First-principles data

* Ba2FeN3Sr (P-1, No. 2): r2SCAN computed bandgap energy 0.30 eV
* ErO9Ru3 (P-3m1, No. 164): r2SCAN incompressibility 116 GPa
* ordered InSb0.125As0.875 (F-43m, No. 216): G0W0@HSE06 with spin-orbit coupling E_inv (G0W0, negative for inverted bands) 0.16 eV, G0W0 class margin 0.16 eV, lasting inversion energy E_inv at the G_0W_0 level 0.16 eV
* CuGe3 (P-3m1): r2SCAN formation energy per atom 0.02 eV atom⁻¹
* TiW2O6 (P-1): r2SCAN+U crystallographic density Dx 8.32 g/cc, E_compound − E_competing phases 23 meV/atom
* Mg2Nb2O8V (C2/c, No. 15): r2SCAN+U incompressibility 151 GPa
* N4Ta2Zn (P4_12_12, No. 92): r2SCAN net spin moment 0.00 μ_B/atom
* Sc4As3 (I4/mmm): r2SCAN+rVV10 cell volume per atom 20.1 Å³/atom
* MnS2 (P-3m1): r2SCAN+rVV10 cell volume per atom 18.2 Å³/atom [measured: MnS2 (Pa-3): volume = 18.76 Å³/atom (diffraction)]
* LaPt (Cmcm, No. 63), compare: elements: BEEF-vdW formation energy calculated with the BEEF-vdW functional -1.196 eV atom⁻¹, BEEF-vdW ensemble spread in E_form 0.187 eV atom⁻¹ [measured: formation enthalpy = -199 kJ/mol, or -1.03 eV/atom (298 K, high temperature calorimetry)]
* AlHf3N5 (C2/m, No. 12): r2SCAN cell volume per atom 12.4 Å³/atom
* B4CeCo (221) surface (Cmmm, No. 65): r2SCAN γ_surf 2.04 J m-2